Simulation summary

crystal	space group	system	theory	result	expt.
MnFe5GeGa	Amm2	+1.5% uniaxial strain along [010]	DFT-LDA	density of electronic states g(E) within roughly 0.2 eV on either side of the Fermi level 1.067 states/eV per atom; near-E_F spin polarization -1.27 %; maximum spin magnetic moment on a single atom 1.960 μB	-
WPd3	Pm-3n	-	EAM (force field)	volume 16.0 Å3/atom	-
Hf2N2Se	P63/mmc, #194	+1.6% biaxial strain in the (0001) plane	DFT (PBEsol)	average electron effective mass 0.44 m₀	-
Cs2MoBr5I	I4mm, #107	-2.25% biaxial strain in the (001) plane	OFR2	net magnetization 0.22 μB/atom	-
Sc4CoAg3	P4/mmm	+2.4% uniaxial strain along [001]	EV93	density of electronic states g(E) within roughly 0.2 eV on either side of the Fermi level 0.827 states/eV per atom; near-E_F spin polarization 1.89 %; maximum spin magnetic moment on a single atom 0.949 μB	-
M'-LuTaO4	P2/c	+0.75% biaxial strain in the (010) plane	DFT (r2SCAN)	volume 12.0 Å3/atom	unstrained LuTaO4 (P2/c): volume 11.92 Å³/atom (diffraction)
PdNi2Cd	P4/mmm, #123	-	PET-OMat-S (machine-learned potential)	formation energy from the elements 0.03 eV/atom	-
C2H8MgN2O4S2	P21/c	at 8 GPa	PET-OMat-S+D3(BJ) (machine-learned potential)	volume 9.0 Å3/atom	-
AgC5N6H3	P21/c, #14	-	DFT (r2SCAN)	volume 10.8 Å3/atom	volume 10.72 Å³/atom (273 K, diffraction)
carbon dioxide	Pbcn, #60	-	BEEF-vdW	volume 16.3 Å3/atom	CO2 (Pa-3): volume 14.82 Å³/atom (150 K, diffraction)
NpSi	P21/m, #11	+4.5% biaxial strain in the (100) plane	DFT-LDA	net magnetization 0.00 μB/atom	-
CoPd5	R32, #155	-2% biaxial strain in the (0001) plane	DFT-LDA	net magnetization 0.62 μB/atom	-
litharge (lead(II) oxide)	-	+6.75% shear strain between [100] and [001]	hybrid DFT (HSE06)	calculated direct band gap 3.248 eV	unstrained PbO (P4/nmm): smallest direct gap 2.84 eV (300 K, optical absorption)
MgLa3N	Pmmm	-1% biaxial strain in the (010) plane	PET-OMat-S (machine-learned potential)	volume 27.5 Å3/atom	-
Cu3BiSe4	C2/m, #12	-	PET-OMAD-S (machine-learned potential)	volume 19.7 Å3/atom	-
ZnB2C8N8	P-3m1	-	PET-MAD-S 1.6+D3(BJ) (machine-learned potential)	polycrystalline shear modulus in the Voigt-Reuss-Hill approximation 10.70 GPa; modulus of elasticity (Hill average) 27.38 GPa; C11 46.40 GPa; C12 20.40 GPa; C13 8.54 GPa; C33 28.18 GPa	-